[PBEsol] Mn [Im-3m], at 9 GPa: volume per atom = 10 Å³ per atom [expt.: Mn (I-43m) at ambient pressure: volume 12.21 Å³/atom (298 K, diffraction)]
[PBE+D3(BJ)] Hf3S3Te2Se [P31m], uniaxial [11-20] strain of +2%: volume per atom = 25 Å³ per atom
[PBE+D3(BJ)] Hf2SnPtS8 [P2/m], uniaxial [100] strain of -1.6%: volume per atom = 21 Å³ per atom
[GFN1-xTB (tight binding)] anti-rutile Ti2N, (001) plane strained biaxially by -2.4%: volume per atom = 12 Å³ per atom [expt.: unstrained Ti2N (P42/mnm): volume 12.37 Å³/atom (diffraction)]
[AM05] Sr2VReO6 [Fm-3m]: volume per atom = 12 Å³ per atom
[PBEsol] Mg3AsH3 [Pm-3m]: volume per atom = 17 Å³ per atom
[vdW-DF-C09] Sr3VO4 [Pm-3m]: volume per atom = 15 Å³ per atom
[Stillinger-Weber (force field)] Cd2Hg6SeSTe6 [R3m]: volume per atom = 32 Å³ per atom